Computed values

| crystal | space group | case | method | remark | result | experiment |
|---|---|---|---|---|---|---|
| IrB | P4/nmm | - | PBEsol | - | resistivity ρ at 300 K 15 μΩ·cm | - |
| Ta4AlGa3B4 | Cm | - | SCAN | doubtful: it includes the strain energy of another functional's geometry | excess enthalpy over a mechanical mixture of Cmcm TaAlB and Cmcm TaGaB -4.164 meV/atom | - |
| Ca<sub>3</sub>BSbO<sub>3</sub> | P6<sub>3</sub>/mmc, #194 | - | MACE-MPA-0+D3(BJ) (machine-learned potential) | - | C<sub>44</sub> 32.56 GPa; Poisson's ratio (Voigt–Reuss–Hill average) 0.245; polycrystalline P-wave velocity 5.901 km/s; polycrystalline transverse sound velocity 3.429 km/s; Debye temperature (elastic) 434.7 K | - |
| In<sub>2</sub>Ge<sub>2</sub>O<sub>7</sub> | C2/m, #12 | at the lattice parameters of Y<sub>2</sub>Ge<sub>2</sub>O<sub>7</sub> | HSE06 | - | calculated minimum direct band gap 3.076 eV | unstrained In2Ge2O7 (C2/m): band gap = 4.43 eV |
| Ba<sub>4</sub>As<sub>5</sub>P<sub>7</sub> | P1, #1 | - | rev-vdW-DF2 | - | calculated energy band gap 1.0 eV | - |
| Y4In3GaSe2 | Pm | +1.6% uniaxial strain along [010] | r2SCAN | - | lowest zone-center optical phonon frequency (negative if imaginary) 57.62 1/cm | - |
| Sn<sub>2</sub>Zn<sub>2</sub>Sb<sub>3</sub>P | C2, #5 | - | PBEsol | - | polycrystalline transverse sound velocity 2.192 km/s; Debye temperature (elastic) 238.0 K | - |
| TiHfSi<sub>4</sub> | C2/m, #12 | - | r2SCAN | - | volumetric mass density 6.256 g cm⁻³; mean nearest-neighbor separation 2.634 Å; lattice parameter a 9.300 Å; b 3.047 Å; c-axis length 6.813 Å; conventional-cell β 111.4 deg | - |
| ordered Rb0.5K0.5ZnSb | P-3m1 | - | PBEsol | - | compression modulus 29 GPa | - |
| MgTiPt6 | P4/mmm | - | r2SCAN | - | lattice parameter a 3.926 Å; c-axis length 7.815 Å; volumetric mass density 17.13 g cm⁻³; mean nearest-neighbor separation 2.750 Å | - |
| CdLiCsS<sub>2</sub> | I-4m2, #119 | - | LDA | doubtful: it includes the strain energy of another functional's geometry | ΔH<sub>f</sub> -1.2 eV/atom | - |
| Ti<sub>3</sub>HfN<sub>4</sub> | Pmmm, #47 | - | GFN1-xTB (tight binding) | - | atomic volume 9 Å^3/atom | - |
| KGaO2 | P-3m1 | - | r2SCAN | - | volumetric mass density 4.784 g cm⁻³; mean nearest-neighbor separation 2.199 Å; lattice parameter a 3.031 Å; c-axis length 6.144 Å; average Ga-site bond length (6 nearest neighbors) 2.041 Å | KGaO2 (Pbca): density = 3.78 g/cm³ |
| CoPt<sub>2</sub>Mg | C2/m, #12 | - | PBEsol | - | magnetic moment per atom 0.5 μB/atom | - |
| PtTe | Cmcm, #63 | - | BEEF-vdW | - | calculated energy band gap 0.0 eV | PtTe (R-3m): band gap = 0 eV (a metal, no gap) |
| Zn<sub>4</sub>MgSSe<sub>4</sub> | I-4m2, #119 | ε_[001] = -1%, uniaxial | vdW-DF3-opt2 | - | E<sub>strained</sub> − E<sub>unstrained</sub> 0.396 meV/atom; axial stress under uniaxial loading (tensile positive) -0.428 GPa | - |
| SnCdCu<sub>2</sub>S<sub>2</sub>Te<sub>2</sub> | Fmm2, #42 | - | PET-OMat-S (machine-learned potential) | - | lowest zone-center optical phonon frequency (negative if imaginary) 45.23 1/cm; average κ<sub>L</sub> at room temperature 2.802 W/m·K; isotropic average of the lattice thermal conductivity tensor at room temperature in the absence of isotopic disorder 2.837 W/m·K | - |
| Sn<sub>3</sub>HfSSe<sub>7</sub> | P3m1, #156 | +2.4% biaxial strain parallel to (0001) | LDA | - | atomic volume 24 Å^3/atom | - |
| Fe<sub>8</sub>Mo | I4/mmm, #139 | - | PBEsol | doubtful; without LO-TO splitting | maximum zone-center phonon frequency (no LO-TO splitting) 319 1/cm | - |
| Ni<sub>2</sub>YGeP | I4mm, #107 | at the lattice parameters of YRu<sub>2</sub>GeP | PBEsol | - | mean density of states in a window of roughly ±0.2 eV centred on E<sub>F</sub> 0.465 states/eV per atom; ħω_p (directional average) 4.720 eV; in-plane Drude plasma frequency 4.155 eV; ω<sub>p</sub> ∥ c 5.683 eV; direction-averaged ρλ 12.73 10⁻¹⁶ Ω m²; ρ<sub>0λ</sub> within the basal plane 15.14 10⁻¹⁶ Ω m² | - |
| InCu<sub>2</sub>Sc | Fm-3m, #225 | at the lattice parameters of GdCu<sub>2</sub>In | r2SCAN | without LO-TO splitting | maximum zone-center phonon frequency (no LO-TO splitting) 184 1/cm | - |
| SnCrCd | P4/nmm, #129 | - | optB86b-vdW | - | mean density of states in a window of roughly ±0.4 eV centred on E<sub>F</sub> 0.660 states/eV per atom; maximum local spin moment 3.243 μB | - |
| CoPSe | P2<sub>1</sub>3, #198 | - | PBEsol | - | calculated energy band gap 0.8 eV | - |
| Mn<sub>2</sub>B | I4/mcm, #140 | -1% biaxial strain parallel to (100) | PBEsol | - | mean density of states in a window of roughly ±0.2 eV centred on E<sub>F</sub> 0.768 states/eV per atom; E<sub>strained</sub> − E<sub>unstrained</sub> 3.104 meV/atom; average in-plane stress (σ<sub>xx</sub> + σ<sub>yy</sub>)/2 (tensile > 0) -6.048 GPa | - |